DFT results

Formula & Symmetry & System & Functional & Remark & Result & observed \\
\hline
Mg1 O2 Zn1 & R$\bar{3}$m & Vac$_{\mathrm{O}}$ (q = 0) (next to 6 Mg), 32-atom simulation cell, with respect to the elemental phases & GGA-PBEsol & - & defect formation energy 6.79 eV & - \\
TiNbO4 & - & (010) film, about 10 Å thick ({110} on the underlying tetragonal axes), with Se for the outermost O & DFT-LDA & - & near-Fermi-level density of states (DOS, window half-width ≈ 0.2 eV) 0.610 states/eV per atom & - \\
Cu2InAlO4 & C2/m & neutral In vacancy, under -0.5% of biaxial strain in the (001) plane (on the ordered crystal's own axes), 32-atom cell, from the pure elements & r2SCAN meta-GGA & doubtful: it includes the strain energy of another functional's geometry & defect formation energy 4.55 eV & - \\
Br3 Cl1 H4 Sr4 & I4mm & - & PET-OMat-S (machine-learned potential) & - & bulk modulus B 30 GPa & - \\
Si4 Ti1 V1 & C2 & - & r2SCAN meta-GGA & - & near-Fermi-level density of states (DOS, window half-width ≈ 0.4 eV) 0.422 states/eV per atom & - \\
O2 Sn1 & P3$_2$21 & (0001) slab, 10.4-Å-thick slab & r2SCAN meta-GGA & - & surface energy per unit area 0.71 J/m2 & - \\
CoCu & P-6m2 & (11-20) surface, 7.4 Å film & GGA-PBE & doubtful & spin polarisation in the vicinity of the Fermi level -72.40 % & - \\
Cr3 Si1 & Fm$\bar{3}$m & Ni$_{\mathrm{Cr}}$ (next to 4 Cr and 4 Si), 1-in-24 replacement & GGA-PBEsol & doubtful & a 5.639 angstrom; average bond length at the dopant site (8 nearest neighbors) 2.470 angstrom; atomic volume change ΔΩ/Ω$_0$ 0.012 % & - \\
Rh3 W1 & P6$_3$/mmc & - & PET-OMAD-S (machine-learned potential) & - & V/N 13.9 Å3/atom & volume = 14.00 Å³/atom (diffraction) \\
TiWO5 & Pmn21 & (100) surface, 9.5 Å film & revPBE & doubtful: it includes the strain energy of another functional's geometry & surface energy per unit area 0.61 J/m2 & - \\
Bi1 Na2 Nb1 O6 & R3 & Vac$_{\mathrm{Na}}$ (q = 0) (site 1 of 2), 30-atom simulation cell, with respect to the elemental phases & LAK & doubtful: it includes the strain energy of another functional's geometry & defect formation energy 5.23 eV & - \\
wurtzite GaP & - & at a (0001) biaxial strain of -1.5% & GGA-PBE & - & a 3.825 angstrom; cell length c 6.426 angstrom & GaP (P63mc): a = 3.839, c = 6.34 Å (nanostructure, powder X-ray diffraction) \\
Cd1 Pb3 Se4 & R$\bar{3}$m & Al$_{\mathrm{Pb}}$ (site 1 of 2), 1-in-12 replacement & r2SCAN meta-GGA & doubtful: it includes the strain energy of another functional's geometry & substitution energy E$_{sub}$ 0.79 eV & - \\
W9Ga2Si16 & P1 & middle pair & GGA-PBE & - & minimum Ga–Ga separation 3.125 angstrom & - \\
1T-NbSe$_2$ & - & two-dimensional structure, 1L nanosheet & PBE+D3(BJ) & - & formation enthalpy -0.70 eV/atom & - \\
Mo2 N4 Ta1 W1 & P3m1 & Vac$_{\mathrm{N}}$ (q = 0) (next to 1 Mo and 3 Ta), 32-atom simulation cell, with respect to the elemental phases & GGA-PBEsol & - & defect formation energy 1.92 eV & - \\
pre-perovskite PbTiO3 & I4/m & Bi substituting for Pb, 1 in 8 & GGA-PBE & doubtful & total spin moment m$_s$ of the cell 0.333 μB; largest local spin magnetic moment μ$_{spin}$ 0.032 μB & - \\
CoAuAgGa & P4mm & - & PET-OMat-S (machine-learned potential) & - & V/N 15.2 Å3/atom & - \\
Ag1 Bi1 K2 Sb2 & P$\bar{4}$m2 & - & PW91 & - & near-Fermi-level density of states (DOS, window half-width ≈ 0.4 eV) 0.145 states/eV per atom & - \\
Al2 As1 Ga1 La2 & Imm2 & (010) slab, 6.5-Å-thick slab & GGA-PBEsol & - & electron work function 3.25 eV & - \\
Au1 Cu1 Sn2 & Imm2 & (010) slab, 16.0-Å-thick slab & GGA-PBE & - & average nearest-neighbour interatomic distance 2.679 angstrom; extent of the slab's atomic coordinates along the surface normal 15.76 angstrom; shortest interatomic distance 2.500 angstrom & - \\
beta-Ti$_3$Au & - & Ti$_{\mathrm{Au}}$ (q = 0), 32-atom cell, Ti-rich growth conditions & GGA-PBEsol & - & defect formation energy 0.61 eV & - \\
ZnAl2P2I2 & Fmm2 & sheet, 2 layers & HSE06 hybrid DFT & doubtful: the k-points may have missed a band edge, or a crossing of bands & calculated bandgap 1.81 eV & - \\
Ca2 Ge1 N4 Ti1 & I$\bar{4}$ & - & GGA-PBEsol & - & conduction-band effective mass 1.01 m0 & - \\